DFT results

ZrSe$_{2}$ (R$\bar{3}$m, no. 166)
functional: SCAN+rVV10
theoretical band gap: 0.57 eV
experiment: ZrSe2 (P-3m1): band gap 1.18 eV

Co2ZrSi2 (I4/mmm), -2% uniaxial strain along [100]
functional: mBEEF
theoretical band gap: 0.00 eV

GaAl$_{2}$As$_{3}$ (P3m1, no. 156), (0001) biaxial strain, ε = +3.6%
functional: TPSSh
theoretical band gap: 1.25 eV

Ba$_{2}$CaMgCd$_{2}$N$_{2}$As$_{2}$ (Cm, no. 8)
functional: HSE06 hybrid DFT
theoretical band gap: 0.66 eV